According to r2SCAN, the (1 0 0) KNaBi₂Ti₄O₁₂ surface (#38) has a surface energy γ of 0.84 J/m². At the RPBE level, the (001) surface of MgCoNi (Amm2) shows an oxygen adsorption energy calculated with the RPBE functional of -0.95 eV, a RPBE-calculated adsorption energy E_ads for OH of -1.32 eV and a ΔE(*O) − ΔE(*OH) (GGA-RPBE) of 0.37 eV. According to r²SCAN+rVV10, InSn3Sb (P21/m) has a formation enthalpy of 0.10 eV atom⁻¹. At the r2SCAN level, tetragonal Ba₂CoSi₂O₇ shows a mean atomic volume of 15.3 Å^3/atom. Experiment gives Ba2CoSi2O7 (P-421m) a volume of 14.85 Å³/atom (293 K, diffraction). At the r²SCAN+U level, LiMnTiO4 (P4322) shows a total magnetic moment per atom of 0.00 μB per atom. At the PBEsol level, AlSn15O32 (Fmmm) shows a mean atomic volume of 12.0 Å^3/atom. According to RPBE, the (1 0 2) famatinite Cu₃SbS₄ surface (remark: relaxed again to a volume 9% larger than its try's) has a RPBE-calculated adsorption energy E_ads for OH of 0.79 eV, a RPBE-calculated adsorption energy E_ads for OOH of 4.12 eV and a difference in adsorption energies ΔΔE_ads(OH − OOH) at the RPBE level of -3.329 eV. According to r2SCAN, the (1 1 1̄) MgSc₆S₈ surface (#2) has a vacuum work function of 3.35 eV. According to r2SCAN, Mn₁₁Sn₈ (#62) has a formation enthalpy of 0.03 eV atom⁻¹. According to r2SCAN, the (110) surface of CrPd8 (I4/mmm) has a vacuum work function of 4.95 eV. According to r2SCAN, lithium oxide (#136) has a mean atomic volume of 9.3 Å^3/atom. Experimentally, Li2O (Fm-3m) has a volume of 8.22 Å³/atom (diffraction). At the RPBE level, the (0 1 1) Mg₆NiO₈ surface (#65) shows an oxygen adsorption energy calculated with the RPBE functional of 2.74 eV, a chlorine adsorption energy calculated with the RPBE functional of 0.93 eV and a ΔE_O* − ΔE_Cl* (RPBE) of 1.81 eV. According to RPBE, the (101̄0) Au₂ZnGa₂ surface (#194) (remark: relaxed again to a volume 9% larger than its try's) has a hydrogen adsorption energy calculated with the RPBE functional of 0.29 eV. According to r2SCAN, monoclinic gallium telluride has an optical dielectric constant calculated with r2SCAN of 8.74. Measurements on GaTe (C2/m) find an electronic permittivity of 6.2. According to r2SCAN, the (112̄3) LaMg₃Sb₃ surface (#148) (remark: on (11−23), with the saddle 0.10 eV below the gas) has a r2SCAN activation energy for H₂O dissociation from the gas phase of 0.00 eV. At the r2SCAN level, calcium orthostannate (#61) shows a total magnetic moment per atom of 0.00 μB per atom. At the HSE06+D3 level, silicon disulfide (#137) shows a total magnetic moment per atom of 0.00 μB per atom. At the evGW0 level, ordered GaSb₀.₅P₀.₅ (#122) shows a theoretical bandgap of 1.80 eV. At the r2SCAN level, KAu₂Bi₂ (#139) (nonmagnetic calculation) shows a mass density of 9.59 g cm⁻³, an E_coh of 2.53 eV atom⁻¹ and a density of states at the Fermi energy of 0.371 per eV per atom. According to HSE06, LiGeAsTe (#29) has a theoretical direct gap Eg^dir of 1.93 eV. At the r2SCAN level, MnZr₂₃N₁₂ (#25) shows a largest local moment of 3.46 Bohr magnetons, a saturation magnetization of 0.00 T and a magnitude of the spin polarisation of the Fermi-level density of states of 0.00 %. At the r2SCAN level, the (30-1) surface of Sc5Cu2 (C2/c) shows a surface energy γ of 1.43 J/m². At the r2SCAN level, LiHf₂₇Zr₂₆N₅₄ (#2) shows a mass density of 10.36 g cm⁻³, an energy above the convex hull of competing phases of 44 meV per atom, an E_coh of 7.28 eV atom⁻¹ and a density of states at the Fermi energy of 0.30 per eV per atom. At the r2SCAN level, orthorhombic terbium cobaltite (remark: 4f levels left out) shows a theoretical bandgap of 0.99 eV. At the r2SCAN level, La₂Ni₃ (#64) shows a mass density of 7.96 g cm⁻³, an energy above the convex hull of competing phases of 3 meV per atom, an E_coh of 4.62 eV atom⁻¹ and a density of states at the Fermi energy of 0.84 per eV per atom. At the r2SCAN level, TiTa₅C₃ (#12) shows a mean atomic volume of 13.8 Å^3/atom. At the QSGW level, PbSnS2 (Pmc21) shows a minimum direct band gap (QSGW) of 1.89 eV. At the HSE06 level, Cs₃LaI₆ (#84) shows a theoretical direct gap Eg^dir of 4.36 eV and a theoretical band gap including spin-orbit coupling of 4.02 eV. At the r2SCAN level, TaNb4W4 (I4/mmm) shows a G of 71 GPa and a modulus of elasticity of 193 GPa. At the r2SCAN level, LaTi₂Ir₂ (#139) shows a formation enthalpy of -0.88 eV atom⁻¹. At the r²SCAN+D4 level, ZrTaS₄ (#10) shows a theoretical bandgap of 0.00 eV. At the r2SCAN level, the (3 1 1̄) Y₂Nb₂C₃ surface (#12) shows a surface energy γ of 1.52 J/m².